crystal & symmetry & system & measured & functional & remark & volume per atom [Å³/atom] \\
\hline
Sr$_{2}$PbSe$_{3}$ & P$\bar{3}$m1 & - & - & vdW-DF3-opt1 & - & 29.3 \\
NbP2 & C2/m & -1% biaxial strain in the (001) plane & - & PBEsol & - & 15.4 \\
CaScS$_{2}$ & P6$_{3}$/mmc & - & - & mBEEF & - & 20.6 \\
zinc cyanamide (ZnCN$_{2}$) & R$\bar{3}$m & -0.8% (11$\bar{2}$0) biaxial strain & unstrained ZnCN2 (I-42d): volume = 13.16 Å³/atom (293 K, diffraction) & PBEsol+U & - & 10.0 \\
V$_{4}$Ir & C2/m & - & - & r2SCAN & - & 13.3 \\
Ge5SSeTe3 & R3m & - & - & r2SCAN & doubtful: two programs disagree under PBEsol & 33.6 \\
Sr3Ga3Ge2SbO14 & P321 & - & - & MACE-MPA-0 (machine-learned potential) & - & 14.1 \\
Rb$_{2}$K$_{3}$NaF$_{6}$ & C2 & - & - & LDA & - & 18.1 \\
Ba4O3 & P-43m & +3.6% biaxial strain in the (111) plane & - & r²SCAN+D3(BJ) & - & 32.4 \\
GaAlAsSb & P3m1 & at 4 GPa & - & PET-OMAD-S (machine-learned potential) & - & 24.1 \\
Mg$_{2}$HgZnS$_{4}$ & P3m1 & at 4 GPa & - & r2SCAN & - & 21.4 \\
GeSi$_{5}$C$_{2}$ & Pmm2 & - & - & PET-MAD-S 1.6 (machine-learned potential) & - & 14.7 \\
RbK4AuAs2 & R-3m, No. 166 & - & - & PBEsol & - & 31.8 \\
HfRhCuSn & F-43m & - & - & HISS & - & 16.3 \\
CoC$_{2}$N$_{2}$S$_{2}$ & C2/m & at 0.5 GPa & CoC2N2S2 (C2/m) at ambient pressure: volume = 16.55 Å³/atom (2 K, diffraction) & r²SCAN+rVV10 & - & 15.8 \\
ScZrGa & P4/nmm & - & - & mBEEF & - & 20.5 \\
PdPt & R$\bar{3}$m & - & - & PBEsol & - & 14.8 \\
Dy$_{2}$CuAu & Fm$\bar{3}$m & - & - & SevenNet-l3i5 (machine-learned potential) & - & 22.2 \\
BaCaI$_{4}$ & Cmmm & - & - & PBEsol & - & 47.4 \\
Al$_{2}$GeS & I$\bar{4}$2d & - & - & SevenNet-l3i5 (machine-learned potential) & - & 22.9 \\
tetragonal CHN & I4mm & at 1.5 GPa & - & rVV10 & - & 11.2 \\
Pb3Si2Ge & Cm & - & - & r2SCAN & - & 30.3 \\
2H graphite (carbon) & - & initial space group P63/mmc & volume = 8.82 Å³/atom (diffraction) & LDA & - & 8.6 \\
MgGa$_{5}$ & P$\bar{6}$2m & - & - & r2SCAN & - & 18.2 \\
Al$_{4}$ZrTiO$_{10}$ & Amm2 & - & - & r2SCAN & - & 10.6 \\
Li$_{2}$Sr$_{2}$PAs & P$\bar{6}$m2 & - & - & r2SCAN & - & 23.0 \\
AgCu$_{5}$ & Pmmm & - & - & r2SCAN & - & 12.5 \\
CaMg2Pt2 & I4/mmm & - & - & vdW-DF2 & - & 22.1 \\
K$_{2}$Na$_{2}$Mg$_{3}$ZnP$_{4}$ & Fmm2 & - & - & AM05 & - & 22.6 \\
CuZr$_{2}$N & R3m & - & - & vdW-DF2 & - & 16.6 \\
Rb$_{2}$KTlI$_{4}$ & P2/m & -2.4% strain applied along the [100] axis & - & r2SCAN & - & 47.1 \\
Zn3WN4 & I-42m & - & - & PBEsol & - & 12.0 \\